DFT results

According to PET-MAD-S 1.6 (machine-learned potential), Se<sub>5</sub>SnTeZn<sub>5</sub> (P3m1, no. 156) has a cell volume per atom of 26 A^3/atom.

At the DFT (PBEsol) level, YZrFeGe2 (C2/m) shows a cell volume per atom of 18 A^3/atom.

At the MACE-MPA-0 (machine-learned potential) level, La<sub>2</sub>MgO<sub>4</sub> (Cmce, no. 64) shows a cell volume per atom of 14 A^3/atom.

According to GFN1-xTB (tight binding), CGe<sub>3</sub>Si<sub>2</sub> (Cm, no. 8) (at 12 GPa) has a cell volume per atom of 17 A^3/atom.

At the r2SCAN meta-GGA level, Co<sub>3</sub>Nb<sub>2</sub>Ru (R-3m, no. 166) (+3% biaxial strain in the (0001) plane) shows a cell volume per atom of 14 A^3/atom.

At the PET-MAD-S 1.6 (machine-learned potential) level, Ag<sub>2</sub>CaPbSSe<sub>3</sub> (P1, no. 1) shows a cell volume per atom of 26 A^3/atom.

At the r2SCAN meta-GGA level, Co<sub>7</sub>V (P-6m2, no. 187) (remark: doubtful) shows a cell volume per atom of 11 A^3/atom.

According to rev-vdW-DF2, ZnSb2Te (R3m) has a cell volume per atom of 31 A^3/atom.

According to r2SCAN meta-GGA, Hf<sub>4</sub>Ru<sub>3</sub>Zn (P4/mmm, no. 123) has a cell volume per atom of 17 A^3/atom.

At the PET-MAD-S 1.6 (machine-learned potential) level, Hg6S2Se3Te (Pm) shows a cell volume per atom of 29 A^3/atom.

At the SevenNet-0 (machine-learned potential) level, TiS (P63/mmc) shows a cell volume per atom of 15 A^3/atom. In experiments on it, the volume is 15.18 Å³/atom (diffraction).

According to r²SCAN+rVV10, O<sub>11</sub>Sc<sub>2</sub>Si<sub>4</sub> (P-1, no. 2) (at 1.5 GPa) has a cell volume per atom of 14 A^3/atom.

At the r2SCAN meta-GGA level, Ag<sub>5</sub>LaS<sub>4</sub> (C2/m, no. 12) shows a cell volume per atom of 22 A^3/atom.

At the SCAN+rVV10 level, HgMgTe<sub>2</sub> (C2/c, no. 15) shows a cell volume per atom of 32 A^3/atom.

At the MACE-MPA-0+D3(BJ) (machine-learned potential) level, Lu<sub>3</sub>NbO<sub>7</sub> (Pnma, no. 62) shows a cell volume per atom of 13 A^3/atom.

According to r2SCAN meta-GGA, AsBiHgSe (R3m, no. 160) has a cell volume per atom of 33 A^3/atom.

According to r2SCAN meta-GGA, FeNiPdPt (P2/m, no. 10) has a cell volume per atom of 14 A^3/atom.

According to HISS, Hg<sub>2</sub>U (P6/mmm, no. 191) has a cell volume per atom of 23 A^3/atom. When it is measured, the volume is 23.00 Å³/atom (diffraction).

According to HSEsol, CaH<sub>6</sub>MgSr (P3m1, no. 156) has a cell volume per atom of 11 A^3/atom.

At the DFT (PBEsol) level, Na3LuCl6 (R3) shows a cell volume per atom of 25 A^3/atom.

According to r2SCAN meta-GGA, Co<sub>2</sub>FeGa (Fm-3m, no. 225) (+0.8% biaxial strain in the (001) plane) has a cell volume per atom of 11 A^3/atom. Experiment gives unstrained Co2FeGa (Fm-3m) a volume of 11.80 Å³/atom (diffraction).

At the DFT (PBEsol) level, Ti4Ni3 (P6/mmm) shows a cell volume per atom of 13 A^3/atom.

At the EAM (force field) level, NiAl3 (Pmmm) shows a cell volume per atom of 14 A^3/atom.

At the HSE06+D3 level, C<sub>12</sub>H<sub>8</sub>N<sub>2</sub>O<sub>4</sub> (P-1, no. 2) (at 2 GPa) shows a cell volume per atom of 9 A^3/atom. Experiment gives C12H8N2O4 (P-1) at ambient pressure a volume of 9.78 Å³/atom (298 K, diffraction).

At the MACE-MPA-0 (machine-learned potential) level, Sb<sub>2</sub>TeY<sub>3</sub> (P-3m1, no. 164) shows a cell volume per atom of 30 A^3/atom.

At the r2SCAN meta-GGA level, Al<sub>2</sub>IrNi<sub>2</sub>PtTi<sub>2</sub> (P-4m2, no. 115) shows a cell volume per atom of 14 A^3/atom.

According to DFT (PBEsol), D019 Co<sub>3</sub>Mo (P6<sub>3</sub>/mmc, no. 194) (+1% biaxial strain in the (0001) plane) has a cell volume per atom of 11 A^3/atom. Measurements on unstrained Co3Mo (P63/mmc) find a volume of 11.69 Å³/atom (diffraction).

At the r²SCAN+rVV10 level, quaternary Heusler CoCrFeGe shows a cell volume per atom of 11 A^3/atom.

According to HSE06 hybrid DFT, F<sub>6</sub>InSb (R-3, no. 148) (-2.25% biaxial strain in the (0001) plane) (remark: doubtful: it relaxed to a cell whose proportions differ from the given one's by over 8%) has a cell volume per atom of 18 A^3/atom.

At the DFT (PBEsol) level, W10O29 (P2/m) shows a cell volume per atom of 14 A^3/atom. Experiment gives it a volume of 13.67 Å³/atom (diffraction).

According to rVV10, BrC<sub>7</sub>F<sub>4</sub>N (Pna2<sub>1</sub>, no. 33) (at 1 GPa) has a cell volume per atom of 13 A^3/atom. Experiment gives BrC7F4N (Pna21) at ambient pressure a volume of 14.34 Å³/atom (180 K, diffraction).

According to rSCAN, CoYZn<sub>4</sub> (F-43m, no. 216) has a cell volume per atom of 15 A^3/atom.